W2Al (P-3m1), (01-11) surface, slab: large / the study of adsorption in BEEF-vdW (on RPBE's structures) / BEEF-vdW error estimate for E_ads(H): 0.07 eV
Ti6Ga2C (P4/mmm) / DFT-PBEsol / ρ: 5.49 g cm⁻³ / decomposition energy ΔEd (compound minus competing phases): 40 meV per atom / Fermi-level density of states: 1.01 per eV per atom
SrMn(SeO3)2 (P2_1/c) / r2SCAN+U / net magnetic moment μ: 0.00 μB per atom
TeSO4 (Cc) / HSE06, of the electrons alone, at long wavelengths / optical anisotropy Δn: 0.261 / index of refraction: 1.902
Ca3Ga2O6 (Pmc2_1) / DFT-r2SCAN / shear modulus of elasticity: 46 GPa / Young's modulus E: 123 GPa
BaBi2Nb2O9 (Cmc2_1) / DFT-HSE06 / calculated lowest direct bandgap: 3.66 eV
RbCaVO4 (P21/m) / DFT-HSE06 / calculated VBM–CBM gap: 5.68 eV
Al2O3 (Cc) / r2SCAN+rVV10 / enthalpy of formation: -3.14 eV per atom; vs observed: Al2O3 (α, R-3c): formation enthalpy -1675.7 kJ/mol
α-Ti3AlC2 / DFT (LDA) / calculated VBM–CBM gap: 0.00 eV; vs observed: band gap 0 eV (MAX phase, a metal, no gap)
AlAsO3 (Pnma) / DFT-r2SCAN / net magnetic moment μ: 0.00 μB per atom
Ti47AuIn16 (Cm) / DFT-r2SCAN (remark: the magnetic order is undecided) / largest site-resolved magnetic moment: 1.06 Bohr magnetons / net magnetization: 0.00 T / absolute value of the spin polarization at EF: 0.00 %
Ag6CdBr8 (Fm-3m) / r2SCAN+rVV10 / bulk modulus B: 42 GPa
Eu3HgO (Pm-3m) / DFT-r2SCAN / net magnetic moment μ: 4.48 μB per atom
K3TeF7 (Cm) / G0W0@r2SCAN (with r2SCAN's spin-orbit coupling added) / calculated smallest direct gap from G0W0 with spin-orbit coupling: 7.76 eV / calculated Eg,dir − Eg (G0W0+SOC): 0.18 eV
InAl3As4 (P-43m), Na on Al's site / r2SCAN, against HSE06's band edges / deepest defect transition level, from the nearer of the VBM and CBM: 0.92 eV
Na2Sn(SeO4)2 (R-3m) / DFT-r2SCAN / self-trapped electron level depth: 3.55 eV / self-trapping energy of the electron polaron: 1.70 eV
Sc2Se3 (Fddd) / DFT-r2SCAN / net magnetic moment μ: 0.00 μB per atom
1T-TaS2 / rev-vdW-DF2 / average volume per atom: 19.2 Å³ per atom; vs observed: TaS2 (Fmm2): volume 35.06 Å³/atom (diffraction)
Ag (Fm-3m), (111) surface / DFT-r2SCAN (remark: on (111)) / dissociative adsorption barrier of gas-phase H2 (r2SCAN): 1.145 eV / EFS(H2 dissociation, adjacent fragments, r²SCAN): 0.69 eV / ETS(H2 dissociation, r²SCAN): 1.14 eV
SrLu7Nb8C16 (P-1) / DFT-r2SCAN / net magnetic moment μ: 0.00 μB per atom
Gd6Zn23 (Fm-3m) / r2SCAN+rVV10 / bulk modulus B: 85 GPa
AgCu7Ga8O16 (C2/m) / r2SCANh / average volume per atom: 10.9 Å³ per atom
Tl8HfTi7W8O40F8 (Cm) / r2SCANh / net magnetic moment μ: 0.00 μB per atom
Th3OsTe2 (C2/m) / r2SCAN+rVV10 / net magnetic moment μ: 0.00 μB per atom
double perovskite Ba2NiMoO6 / DFT-HSE06 / calculated lowest direct bandgap: 3.74 eV
CaLaFeSnO6 (Pc) / r2SCAN+U / calculated VBM–CBM gap: 2.79 eV
Ba7SnW8N24 (P1), (-111) surface plane / DFT-r2SCAN (remark: may be polar) / surface energy: 0.61 J/m2
Ba3Mn2O8 (R-3m), (0001) surface / the study of adsorption in HSE06+D4 (starting from r2SCAN's structures) / adsorption energy E_ads of H2O calculated using HSE06 with the D4 dispersion correction: -0.87 eV / adsorption energy E_ads of NH3 calculated using HSE06 with the D4 dispersion correction: -0.65 eV / ΔEad(H2O) − ΔEad(NH3) from D4-corrected HSE06: -0.22 eV
chalcopyrite AgInSe2 / r2SCAN+rVV10 / calculated lowest direct bandgap: 0.35 eV; vs observed: band gap 1.22 eV (chalcopyrite, 13 K, optical absorption)
Sc7Ge2Te2 (Imm2), (010) surface plane / DFT-r2SCAN / surface energy: 0.79 J/m2
Dy3GaO6 (Cmc2_1) / r2SCAN+rVV10 / shear modulus of elasticity: 71 GPa / Young's modulus E: 186 GPa
GdAg3Br6 (C2) / DFT-HSE06 / calculated VBM–CBM gap: 3.30 eV